Simulation summary

Y3O4Br [Cmcm, orthorhombic] | r²SCAN | computed band-gap energy: 4.94 eV
Ag2Ga2TeSe3 [C2, monoclinic] | HSE06 | computed band-gap energy: 1.36 eV
PbUF6 [Fm-3m, cubic] | HSE06 | computed band-gap energy: 3.59 eV
MnGe2Se4 [Cc] | HSE06 | computed band-gap energy: 2.17 eV
Bi2ZnO4 [C2/m, monoclinic] | HSE06 | computed band-gap energy: 2.97 eV
RuBe4Cd3Sn8P16 [I-4, tetragonal] | HSE06 | computed band-gap energy: 0.00 eV
Sr7ZrSi6O21 [R-3, rhombohedral] | HSE06 | computed band-gap energy: 6.21 eV
Ga2GeTe4 [I-4, tetragonal] | HSE06 | computed band-gap energy: 0.59 eV
Sc2Zr5O13 [R3, rhombohedral] | DD-r2SCANH with spin-orbit coupling | computed band-gap energy: 6.15 eV
Cs2Cd3Te4 [Ibam, orthorhombic] | HSE06 | computed band-gap energy: 2.49 eV [measured: band gap = 2.45 eV (single crystal, direct, undoped)]
CsCuZrSe3 [Cmcm, orthorhombic] | HSE06 | computed band-gap energy: 1.03 eV
ZnInGaO4 [R3m, rhombohedral] | HSE06 | computed band-gap energy: 3.05 eV [measured: ZnInGaO4 (R-3m): band gap = 3.27 eV (powder, optical gap)]